Computed values

[PBEsol] Ga₄PAsSb₂ (010) surface in No. 8, d_slab = 4.1 Å: calculated Eg^dir = 1.492 eV
[PBE] Bi₂NiPtY₂ in No. 160, point defect Co_Ni, 1/4 substitution: substitutional energy = 0.77 eV
[PET-OMAD-S (machine-learned potential)] InSc₂N₃ (001) surface in No. 71, d_slab = 9.7 Å: specific surface energy = 2.66 J m⁻²
[PET-MAD-S 1.6 (machine-learned potential)] LiAsSe₂ (110) surface in No. 12, d_slab = 10.9 Å: specific surface energy = 0.13 J m⁻²
[PBEsol] Ga₇InSe₈, isolated sheet: reciprocal of the direction-averaged inverse hole effective mass = 3.243 m_e
[PBEsol] β-brass (ZnCu), (110) surface, d_slab = 12.4 Å: electron work function = 4.82 eV
[LDA] Al₈Cu₃Pt₂Co₃ in No. 25: net magnetization = 0.03 μB per atom
[PBE] ZrN in No. 194: volume = 12.1 A^3/atom [experiment: ZrN (Fm-3m): volume 11.99 Å³/atom (diffraction)]